Simulation summary

At the a Pourbaix diagram (r2SCAN, with tabulated energies of ions and oxides) level, BiMnTaO6 in P312 (pH: 0) shows a highest energy above the Pourbaix hull at pH 0 for potentials from 1.23 to 1.8 V of 0.11 eV/atom, a peak proportion of atoms other than oxygen and hydrogen passing into solution or the gas phase in the 1.23 to 1.8 V window at pH 0 of 33 % and a Pilling–Bedworth ratio for the O-containing solids formed at the material's least stable point from 1.23 to 1.8 V at pH 0 of 0.7.